Formula; Space group; Case; Method; Volume [Å³/atom]; experiment
ZrTiTe4; P-3m1; -; rev-vdW-DF2; 28.2; -
tetragonal ScYN₂; P4/mmm; -; RPBE; 13.5; -
AlB3N4; P-6m2; at 6 GPa; GFN1-xTB (tight binding); 9.4; -
monoclinic SnHfSiO₆; P2; ε_biax = +2% in the (001) plane; PBE; 20.7; -
Sr2MnFeO6; P4/mmm; -; PET-OMat-S (machine-learned potential); 11.8; -
orthorhombic TaW₃Si₈; Pmmm; ε_biax = +2% in the (001) plane; PBE; 14.4; -
hexagonal YFe₅; P6/mmm; -; SevenNet-0 (machine-learned potential); 14.4; volume = 13.90 Å³/atom (diffraction)
LiBi; P4/mmm; -; WC; 23.4; -
Ho4Ni2InGe4; C2/m; -; PBE; 19.8; volume = 19.50 Å³/atom (293 K, diffraction)
tetragonal SrHfZn₂; P4/mmm; +2% [001] uniaxial strain; PBEsol; 21.3; -
tetragonal CePd₂P₂; I4/mmm; -; PET-OMat-S (machine-learned potential); 17.1; -
trigonal ScGe₂SbTe₅; P3m1; ε_biax = -2.4% in the (0001) plane; LDA; 26.4; -